{"compound": "Ti₂NbN₃(0 0 1) surface", "space_group": "I4/mmm", "system": "6.4 Å film", "method": "LDA", "work function [eV]": 3.48}
{"compound": "TaNbCN(112̄0) surface", "space_group": "R3m", "system": "9.5 Å film", "method": "GGA-PBE", "work function [eV]": 3.85}
{"compound": "rocksalt yttrium monobismuthide(1 1 0) surface", "space_group": "Fm3̄m", "system": "13.2 Å film", "method": "LDA", "work function [eV]": 4.10}
{"compound": "tetragonal diplatinum silicide(1 0 0) surface", "system": "4.0 Å film", "observed": "Pt2Si (I4/mmm): work function = 5.17 eV (photoemission in ultrahigh vacuum)", "method": "GGA-PBE", "work function [eV]": 5.32}
{"compound": "WCTe", "space_group": "Cmc2₁", "system": "sheet, 1 layer", "method": "GGA-PBEsol", "work function [eV]": 4.16}
{"compound": "Cu₃Al₂", "system": "(001) film, about 10 Å thick ({103} on the underlying tetragonal axes), with In for the outermost Al", "method": "LDA", "work function [eV]": 4.33}
{"compound": "SrCu₂As₂(1 0 1) surface", "space_group": "I4/mmm", "system": "3.9 Å film", "method": "r²SCAN", "remark": "doubtful: the smearing may have much effect on the result", "work function [eV]": 4.85}
{"compound": "metallic silver(1 1 0) surface", "space_group": "Fm3̄m", "system": "5.7 Å film", "observed": "work function = 4.5 eV (single crystal, (110) face)", "method": "GGA-PBEsol", "work function [eV]": 4.27}
{"compound": "Zr2CS MAX phase", "space_group": "P63/mmc", "system": "(11-20) surface, 8.5 Å film", "method": "r²SCAN", "work function [eV]": 3.09}
{"compound": "IrAl₃(0 1 0) surface", "space_group": "C2/m", "system": "7.3 Å film", "method": "LDA", "work function [eV]": 4.33}
{"compound": "MnFeNi₂(1 1 0) surface", "space_group": "Pmmm", "system": "8.3 Å film", "method": "GGA-PBE", "work function [eV]": 4.61}
{"compound": "LiBe2PbGe", "space_group": "P4/nmm", "system": "(100) surface, 3.9 Å film", "method": "GGA-PBEsol", "work function [eV]": 4.27}
{"compound": "titanium(II) selenide(0 1 0) surface", "space_group": "Pnma", "system": "5.1 Å film", "method": "GGA-PBE", "work function [eV]": 3.88}
{"compound": "TiPdSi₂(1 0 0) surface", "space_group": "Pmn2₁", "system": "5.9 Å film", "method": "GGA-PBEsol", "work function [eV]": 4.62}
{"compound": "NbSnS₂Se₂", "space_group": "Pm", "system": "sheet, 2 layers", "method": "PBE+D3(BJ)", "work function [eV]": 5.39}
{"compound": "HfSnO₄(0 1 0) surface", "space_group": "Cmmm", "system": "3.5 Å film", "method": "GGA-PBEsol", "work function [eV]": 5.70}
{"compound": "Ni2Au", "space_group": "C2/m", "system": "(100) surface, 19.6 Å film", "method": "GGA-PBE", "work function [eV]": 5.11}
{"compound": "Zr₃WRu₂Si₃(0 1 0) surface", "space_group": "Amm2", "system": "5.9 Å film", "method": "BLYP", "work function [eV]": 3.22}
{"compound": "ε-FeSi", "space_group": "P213", "system": "(001) surface, 11.1 Å film", "method": "GGA-PBE", "remark": "doubtful", "work function [eV]": 4.56}
{"compound": "body-centered cubic wolfram(1 1 1) surface", "system": "7.4 Å film", "observed": "work function = 4.6 eV ((111) face, clean substrate before CO adsorption)", "method": "GGA-PBE", "work function [eV]": 4.27}
{"compound": "L21 CrCo₂Si(1 1 0) surface", "system": "5.9 Å film", "method": "optB88-vdW", "work function [eV]": 4.66}
{"compound": "WCoAl", "space_group": "P3112", "system": "(0001) surface, 8.5 Å film", "method": "r²SCAN", "work function [eV]": 4.61}
{"compound": "elemental ruthenium", "system": "(10-10) film, about 9 Å thick, with Co for the outermost Ru", "method": "GGA-PBE", "remark": "doubtful", "work function [eV]": 4.87}
{"compound": "Cu₃Sn(0001) surface", "space_group": "P6₃/mmc", "system": "8.5 Å film", "method": "PBE+D3(BJ)", "work function [eV]": 4.42}